Calculated properties

## tetragonal ordered Cs₀.₂₅Rb₀.₅K₀.₂₅H (space group P4/mmm)
hybrid DFT (HSE06) results
calculated band gap: 3.16 eV

## hexagonal Ga₃Ni₂CoZr₃ (space group P6̄2m)
PET-OMat-S (machine-learned potential) results
formation energy: -0.62 eV per atom

## rhombohedral AlB₄N₅ (space group R3m)
GFN1-xTB (tight binding) results
hole mass (harmonic mean over directions): 2.795 m_e

## zinc-blende GaAs (space group F-43m), +1% biaxial strain in the (110) plane
hybrid DFT (HSE06) results
calculated band gap: 1.19 eV
observed: unstrained GaAs (sphalerite, F-43m): band gap = 1.42 eV (298 K)

## Y2In2AlN5 (space group R-3m)
DFT (r2SCAN) results
hole mass (harmonic mean over directions): 0.635 m_e

## brownmillerite-type dicalcium aluminate
DFT (r2SCAN) results
lattice constant a: 14.37 Å
lattice constant b: 5.404 Å
lattice constant c: 5.228 Å
density: 3.502 g/cm³
mean distance to the nearest neighbour: 1.922 Å
mean distance from Al to its 4 nearest neighbours: 1.826 Å
observed: a = 14.469 Å (powder, Rietveld refinement, on the paper's own axes), density = 3480 kg/m³, or 3.48 g/cm³ (orthorhombic, prepared at 2500 MPa, X-ray density)

## cubic Ca₂Br₃F (space group Pn3̄m)
hybrid DFT (HSE06) results
hole mass (harmonic mean over directions): 0.675 m_e

## pyrite-type germanium dioxide
DFT (LDA) results
volume: 8.4 Å³ per atom
observed: GeO2 (P42/mnm): volume = 9.22 Å³/atom (diffraction)

## monoclinic ordered Ba₀.₅Sr₀.₅Bi₅ (space group C2/m), +6.75% shear strain between [010] and [100]
HISS results
remark: doubtful: it relaxed to a cell whose proportions differ from the given one's by over 8%
density of states within about 0.4 eV of the Fermi level: 0.343 states/eV per atom
energy relative to the unstrained cell: 6.095 meV/atom
shear stress: 0.835 GPa

## orthorhombic Ag₃Mo (space group Pmmm)
SG4 results
remark: without LO-TO splitting
highest zone-center phonon frequency: 208 cm⁻¹

## Sc2O2S (space group Immm)
DFT (LDA) results
volume: 14.9 Å³ per atom
observed: Sc2O2S (P63/mmc): volume = 13.43 Å³/atom (diffraction)

## hexagonal CdLaSi (space group P6₃/mmc)
DFT (r2SCAN) results
density of states within about 0.2 eV of the Fermi level: 0.703 states/eV per atom
shear modulus (Hill average): 47.40 GPa
Young's modulus (Hill average): 116.4 GPa
elastic constant C11: 155.3 GPa
elastic constant C12: 50.51 GPa
elastic constant C13: 40.20 GPa

## hexagonal ordered Mg₀.₅Cd₀.₅S₀.₅Se₀.₅ (space group P6₃mc)
HISS results
mean electron effective mass: 0.19 electron masses

## orthorhombic Zr₃Lu (space group Pmm2)
sX-LDA results
remark: doubtful: the average over energy may be far from the value at the Fermi level itself, and can even change the other way
density of states within about 0.2 eV of the Fermi level: 0.700 states/eV per atom
mean Fermi velocity: 3.216 10⁵ m/s

## tetragonal ScCa₂O₃Cl (space group P4/nmm), on the lattice of Sr2ScO3Cl
DFT-PBEsol results
lowest optical phonon at the zone centre (negative if imaginary): -125.5 cm⁻¹
mean electronic relative permittivity: 3.801
long-wavelength refractive index (mean over directions): 1.950
birefringence (extraordinary less ordinary index): -0.040

## orthorhombic Li₃SbSe₂S₂ (space group Fmm2)
hybrid DFT (HSE06) results
volume: 23.5 Å³ per atom

## rhombohedral In₇P₄As₂Sb (space group R3m)
PET-OMat-S (machine-learned potential) results
lowest optical phonon at the zone centre (negative if imaginary): 25.84 cm⁻¹
mean lattice thermal conductivity at 300 K: 8.220 W/(m K)
lattice thermal conductivity across the c axis at 300 K: 9.325 W/(m K)
lattice thermal conductivity along the c axis at 300 K: 6.011 W/(m K)
mean lattice thermal conductivity at 300 K with a single isotope of each element: 8.238 W/(m K)

## tetragonal PdNi₃ (space group I4/mmm)
PBEsol+DMFT results
largest lasting moment of a d shell in the paramagnet: 0.474 μB
largest instantaneous moment of a d shell: 1.046 μB
mass enhancement of the quasiparticles: 2.701

## orthorhombic Mg₃SSe₂ (space group Immm), +2% biaxial strain in the (001) plane, other dimensions held
r2SCAN+rVV10 results
energy relative to the unstrained cell: 8.113 meV/atom
mean in-plane stress, positive in tension: 3.292 GPa

## cubic niobium-tin
LAK results
calculated band gap: 0.00 eV
observed: band gap = 0 eV (A15, a metal, no gap)

## MoW3 (space group Immm), -1% biaxial strain in the (010) plane
hybrid DFT (HSE06) results
lowest optical phonon at the zone centre (negative if imaginary): 138.4 cm⁻¹

## tetragonal CoCu₂Ba₂O₂S₂ (space group I4/mmm)
PBEsol+SOC results
net magnetic moment: 0.23 μB per atom

## tetragonal HfTiCN (space group I4̄m2)
DFT (r2SCAN) results
lattice constant a: 4.449 Å
lattice constant c: 8.925 Å
density: 9.487 g/cm³
mean distance to the nearest neighbour: 2.205 Å

## rhombohedral VInO₂ (space group R3̄m)
DFT (r2SCAN) results
lowest optical phonon at the zone centre (negative if imaginary): 62.19 cm⁻¹